{"formula": "monoclinic ordered HfS₀.₅Se₁.₅", "sg": "C2", "experiment": "HfS0.5Se1.5 (alloy, P-3m1): band gap = 1.35 eV (300 K, optical absorption edge)", "xc": "HSE06@PBE", "calculated band gap [eV]": 2.57}
{"formula": "trigonal Sr₂H₃I", "sg": "P3̄m1", "case": "-2% uniaxial strain along [1-100]", "xc": "DFT-LDA", "hole mass (harmonic mean over directions) [m_e]": 0.263, "energy relative to the unstrained cell [meV/atom]": 1.584, "uniaxial stress, positive in tension [GPa]": -1.291}
{"formula": "ZrSSe", "case": "nanosheet, +2% biaxial strain in its plane", "xc": "GLLB-SC", "calculated band gap [eV]": 1.85}
{"formula": "orthorhombic ordered Mg₀.₁₂₅Zn₀.₈₇₅O", "sg": "Amm2", "xc": "MACE-MPA-0 (machine-learned potential)", "volume [Å³ per atom]": 12.4}
{"formula": "monoclinic Al₆PAs₃Sb₂", "sg": "Cm", "xc": "DFT-LDA", "calculated smallest direct gap [eV]": 0.875}
{"formula": "tetragonal Sr₃HfSnO₇", "sg": "I4mm", "xc": "SevenNet-l3i5 (machine-learned potential)", "remark": "without LO-TO splitting", "highest zone-center phonon [cm⁻¹]": 691}
{"formula": "rhombohedral ordered Mg₀.₄Cd₀.₆Se₀.₂Te₀.₈", "sg": "R3m", "xc": "DFT (PBE)", "volume [Å³ per atom]": 34.1}
{"formula": "L12 NbRu₃", "xc": "CHGNet 0.3.0 (machine-learned potential)", "longitudinal speed of sound in a polycrystal [km/s]": 4.880, "transverse speed of sound in a polycrystal [km/s]": 1.257, "elastic Debye temperature [K]": 173.2}
{"formula": "orthorhombic SnPbZr₂O₆", "sg": "Pmm2", "xc": "DFT (PBE)", "density [g/cm³]": 6.733, "mean distance to the nearest neighbour [Å]": 2.130, "lattice constant a [Å]": 4.130, "lattice constant b [Å]": 8.305, "lattice constant c [Å]": 4.346, "mean distance from the Sn site to its 12 nearest neighbours [Å]": 2.963}
{"formula": "rhombohedral NaAgClBr", "sg": "R3m", "case": "+1.5% biaxial strain in the (0001) plane, other dimensions held", "xc": "DFT (PBEsol)", "static dielectric constant": 10.2}
{"formula": "Ba4Ta2O9", "sg": "P63/m", "case": "-1.2% biaxial strain in the (0001) plane", "xc": "PET-OMAD-S (machine-learned potential)", "remark": "without LO-TO splitting", "highest zone-center phonon [cm⁻¹]": 790}
{"formula": "rhombohedral In₂CS", "sg": "R3m", "xc": "DFT-LDA", "lattice constant a [Å]": 3.759, "lattice constant c [Å]": 19.60, "density [g/cm³]": 5.685, "mean distance to the nearest neighbour [Å]": 2.247}
{"formula": "monoclinic ordered GaP₀.₄As₀.₂Sb₀.₄", "sg": "Cm", "xc": "SevenNet-0 (machine-learned potential)", "lowest optical phonon at the zone centre (negative if imaginary) [cm⁻¹]": 48.35}
{"formula": "orthorhombic AgCuRu₂", "sg": "Pmmm", "xc": "r2SCAN meta-GGA", "volume [Å³ per atom]": 14.1}
{"formula": "SrSbP", "sg": "P4/nmm", "xc": "r2SCAN meta-GGA", "formation energy [eV per atom]": -0.82}
{"formula": "rhombohedral Nb₄ZrN₅", "sg": "R3̄m", "case": "at 6 GPa", "xc": "SCAN", "calculated band gap [eV]": 0.00}
{"formula": "γ′-Pt₃Al", "xc": "PET-MAD-S 1.6 (machine-learned potential)", "shear modulus (Hill average) [GPa]": 90.86, "Young's modulus (Hill average) [GPa]": 238.6, "elastic constant C11 [GPa]": 301.5, "elastic constant C12 [GPa]": 168.1, "elastic constant C44 [GPa]": 111.7, "Poisson's ratio (Hill average)": 0.313}
{"formula": "PbSc2TiO6", "sg": "R32", "xc": "rVV10", "calculated band gap [eV]": 1.41}
{"formula": "hexagonal Cr₃C₂N", "sg": "P6̄2m", "case": "+1.6% biaxial strain in the (0001) plane", "xc": "PET-MAD-S 1.6 (machine-learned potential)", "energy relative to the unstrained cell [meV/atom]": 6.920, "mean in-plane stress, positive in tension [GPa]": 8.611}
{"formula": "TiVO4", "sg": "Cmmm", "case": "+3% biaxial strain in the (001) plane, other dimensions held", "xc": "DFT (PBE)", "remark": "doubtful: the average over energy may be far from the value at the Fermi level itself, and can even change the other way", "density of states within about 0.2 eV of the Fermi level [states/eV per atom]": 0.444}
{"formula": "PtIrSi2", "sg": "Pmn21", "case": "+2% biaxial strain in the (001) plane, other dimensions held", "xc": "DFT-LDA", "density of states within about 0.2 eV of the Fermi level [states/eV per atom]": 0.137, "energy relative to the unstrained cell [meV/atom]": 17.87, "mean in-plane stress, positive in tension [GPa]": 9.554}
{"formula": "copper (Cu)", "case": "at 9 GPa", "experiment": "Cu (Fm-3m) at ambient pressure: volume = 11.81 Å³/atom (diffraction)", "xc": "PET-OMAD-S (machine-learned potential)", "volume [Å³ per atom]": 10.7}
{"formula": "rhombohedral ordered Sn₀.₁₂₅Si₀.₈₇₅C", "sg": "R3m", "xc": "PET-MAD-S 1.6 (machine-learned potential)", "remark": "without LO-TO splitting", "highest zone-center phonon [cm⁻¹]": 922}
{"formula": "hexagonal Hg₆PBi", "sg": "P6̄m2", "xc": "DFT-LDA", "remark": "doubtful: it relaxed to a cell whose proportions differ from the given one's by over 8%", "formation energy [eV per atom]": 0.25}
{"formula": "orthorhombic ordered Sn₀.₅Ge₀.₅O₂", "sg": "Cmmm", "case": "+2% biaxial strain in the (001) plane", "xc": "HSE06@PBE", "calculated band gap [eV]": 2.17}
{"formula": "triclinic Rb₂Mn₃Ge₅O₁₄", "sg": "P1", "xc": "PBE+U", "largest spin moment on one atom [μB]": 4.600}
{"formula": "orthorhombic ScFeTa₂O₈", "sg": "Imm2", "case": "on the lattice of ScAlTa2O8", "xc": "DFT (PBE)", "remark": "doubtful", "electron effective mass [electron masses]": 1.82}
{"formula": "tetragonal Li₃Ag₂", "sg": "P4/mmm", "xc": "DFT (PBE)", "formation energy [eV per atom]": -0.19}
{"formula": "Na2PtH6", "sg": "Fm-3m", "xc": "vdW-DF", "volume [Å³ per atom]": 11.4}
{"formula": "tetragonal SnCdS₂", "sg": "P4mm", "xc": "DFT-LDA", "volume [Å³ per atom]": 22.6}
{"formula": "trigonal AgCu", "sg": "P3m1", "case": "-1.5% biaxial strain in the (11-20) plane", "xc": "AM05", "density of states within about 0.2 eV of the Fermi level [states/eV per atom]": 0.287, "mean Fermi velocity [10⁵ m/s]": 11.11}
{"formula": "trigonal ScLuO₃", "sg": "P3m1", "case": "+1.6% biaxial strain in the (0001) plane", "xc": "HSE06 hybrid DFT", "calculated band gap [eV]": 5.38}